DFT results

ScFe3Co8Ga4 (R-3m) | r²SCAN | bulk modulus B_0: 181 GPa
Al₇W₁₂TcO₄₈ (P1) | HSE06 | calculated smallest direct gap: 1.86 eV
Bi₈CuSi₇O₂₈ (P1) | r2SCANh (remark: the magnetic order is undecided) | total magnetic moment per atom: 0.07 μB per atom
CdI2-type VI2 (P-3m1), (0001) surface | r2SCAN+rVV10 | ionization potential: 5.25 eV
triclinic NbS₃, start: r²SCAN | GW (G0W0 from r2SCAN) | calculated bandgap: 1.10 eV [lab value: band gap = 1.0 eV (photoconduction edge)]
KCeGeSe₄ (P2₁) | r²SCAN | volume per atom: 30.2 Å³/atom
Zr₂N (P3̄m1) | r²SCAN | modulus of rigidity: 72 GPa | Young's modulus E: 189 GPa
PbCd₆O₈ (Fm3̄m) | r²SCAN | bulk modulus B_0: 125 GPa